First-principles data

Calculations on ScNb3C4 in Cmmm with r2SCAN yield a compression modulus of 276 GPa. Calculations on yttrium metaborate in Ibam with HSE06 yield a net spin moment of 0.00 μ_B/atom. Calculations on Fe8Co2Ge in C2/m with r2SCAN yield a heat of formation of -0.07 eV atom⁻¹. With r2SCAN, we obtain for YThCu6Be4 in P6/mmm a heat of formation of -0.15 eV atom⁻¹. Calculations on Na2Y14IrO14I14Br5 in P-1 with r2SCAN yield an atomic volume of 26.0 Å3/atom. Calculations on a (001) slab of ottemannite tin sesquisulfide with r²SCAN+rVV10 yield a specific surface energy of 0.22 J/m2. Calculations on a neutral N vacancy in ScTi3N2 in P63/mmc (N-rich) with r2SCAN yield a formation energy of 4.19 eV. With r2SCAN, we obtain for the (30-1) surface of Sc2Zr3CoNi4Sn5 in C2 a WF of 3.98 eV. Calculations on a (310) slab of copper titanate in Imm2 with r²SCAN+U yield a WF of 6.23 eV. Calculations on Na2MgSnSe4 in P4/nbm with r²SCAN+rVV10 yield a crystallographic density Dx of 4.30 g cm⁻³, an energy relative to competing phases of 53 meV/atom and an E_coh of 3.33 eV atom⁻¹. When ThCu2P2 (P-3m1) is measured, the volume is 18.18 Å³/atom (diffraction). With r²SCAN+rVV10, we obtain for ThCu2P2 in P-3m1 an atomic volume of 17.9 Å3/atom. Calculations on Pt8AlGe7 in Pm with OFR2 yield a net spin moment of 0.00 μ_B/atom. With r2SCAN, we obtain for MoAl4 in Im-3m a calculated bandgap energy of 0.21 eV. Calculations on TlSe-type InGaTe2 (treated as non-magnetic) with r2SCAN yield a crystallographic density Dx of 5.90 g cm⁻³ and an E_coh of 2.80 eV atom⁻¹. Calculations on a (221) slab of A15 Mo3Ga with r2SCAN yield a WF of 4.17 eV. With r2SCAN, we obtain for Ba3Te2O7 in C2/c a shear modulus G of 21 GPa and a modulus of elasticity of 55 GPa.